DFT results

## trigonal Tl$_2$Ga$_2$Se$_3$Te (space group P3m1, #156)
PBE+D3(BJ) results
volume: 28.6 Å3/atom

## rhombohedral LiAgTa$_2$O$_6$ (space group R3, #146)
MACE-MPA-0 (machine-learned potential) results
Hill-averaged shear modulus G$_H$: 64.77 GPa
modulus of elasticity (Hill average): 163.0 GPa
stiffness matrix element C11: 208.7 GPa
stiffness matrix element C12: 61.08 GPa
stiffness matrix element C13: 68.94 GPa
stiffness matrix element C33: 197.0 GPa

## monoclinic Al$_2$TaNbO$_8$ (space group Cm, #8), (001) in-plane biaxial strain of -3%
PBE results
remark: doubtful
effective mass of electrons: 3.40 mₑ

## antifluorite Rb2S (space group Fm-3m)
PBE+D3(BJ) results
remark: without LO-TO splitting
highest-frequency Γ mode without LO–TO splitting: 148 cm⁻¹

## trigonal ordered Hf$_{0.5}$Zr$_{0.5}$Se$_2$ (space group P$\bar{3}$m1, #164), (0001) plane strained biaxially by +2.25%, remaining dimensions unchanged
PBE+D3(BJ) results
min. optical phonon freq. at Γ (imag. as negative): 23.98 cm⁻¹

## monoclinic Mo$_3$FeN$_4$ (space group P2/m, #10)
PBE results
volume: 9.8 Å3/atom

## orthorhombic Sr$_2$HfTiO$_6$ (space group Amm2, #38), (001) in-plane biaxial strain of -1%
SevenNet-0 (machine-learned potential) results
energy relative to the unstrained structure: 2.537 meV atom⁻¹
⟨σ$_∥$⟩ (tension positive): -3.056 GPa

## Cd3HgS2Se2 (space group Cm)
r2SCAN results
volume: 27.3 Å3/atom

## Heusler LiPd2Ge (space group Fm-3m)
r2SCAN results
stiffness matrix element C44: 71.63 GPa
Poisson's ratio (Voigt–Reuss–Hill average): 0.395

## GaBNP (space group P3m1)
rev-vdW-DF2 results
density of states within about 0.2 eV of the Fermi energy: 0.232 states/eV per atom

## tetragonal Sn$_2$CGe (space group P$\bar{4}$m2, #115)
PET-OMAD-S (machine-learned potential) results
remark: without LO-TO splitting
highest-frequency Γ mode without LO–TO splitting: 488 cm⁻¹

## monoclinic ZrTa$_2$W$_3$C$_6$ (space group Cm, #8)
PBE results
volume: 11.1 Å3/atom

## MnCuCd2 (space group P4/mmm), on the lattice of MnCuZn2
PBE results
remark: doubtful
average band velocity magnitude at E$_F$: 5.751 10⁵ m/s

## anatase titanium dioxide (space group I4$_1$/amd, #141)
LDA results
remark: doubtful; without LO-TO splitting
highest-frequency Γ mode without LO–TO splitting: 643 cm⁻¹
expt.: highest zone-centre phonon 639 cm⁻¹ (anatase, powder, Raman)

## trigonal N$_2$PCl (space group P3m1, #156)
rev-vdW-DF2 results
density of states within about 0.4 eV of the Fermi energy: 0.388 states/eV per atom

## cubic PtPdSi (space group F$\bar{4}$3m, #216), +3% [001] uniaxial strain
PET-MAD-S 1.6 (machine-learned potential) results
min. optical phonon freq. at Γ (imag. as negative): 146.1 cm⁻¹

## hexagonal CaPd$_5$ (space group P6/mmm, #191)
PBE results
compression modulus: 116 GPa

## orthorhombic ordered Ta$_{0.5}$Nb$_{0.5}$P (space group Pmm2, #25), +1.6% [010] uniaxial strain
LDA results
remark: doubtful
average band velocity magnitude at E$_F$: 3.327 10⁵ m/s

## orthorhombic Al$_4$TeSeP$_2$ (space group Fmm2, #42), under 3 GPa pressure
LDA results
density of states within about 0.2 eV of the Fermi energy: 0.310 states/eV per atom

## wurtzite GaP (space group P63mc), +1.5% biaxial strain in the (0001) plane, other dimensions held
HSE06@PBE results
calculated band gap: 1.89 eV
expt.: GaP (P63mc): band gap 2.19 eV (nanostructure, film, 10 K, photoluminescence excitation)

## ZrWAlC (space group P3m1), P3m1 order with 33% unlike pairs
SevenNet-l3i5 (machine-learned potential) results
E$_f$: -0.33 eV per atom

## monoclinic K$_3$GaSe$_3$ (space group P2$_1$/c, #14)
MACE-MPA-0+D3(BJ) (machine-learned potential) results
volume: 30.1 Å3/atom

## BaSrTi2O6 (space group Fm-3m), +0.5% biaxial strain in the (001) plane
r2SCAN results
calculated band gap: 2.19 eV
expt.: BaSrTi2O6 (alloy, Pm-3m): band gap 3.46 eV (film, optical absorption edge)

## Hf2ZrTiO8 (space group P2), +1.6% uniaxial strain along [001], other dimensions held
PBE results
mean nearest-neighbor separation: 2.026 Å
distance from oxygen to the closest atom in its first coordination shell: 1.979 Å
maximum distance from O to its first-shell neighbors: 2.188 Å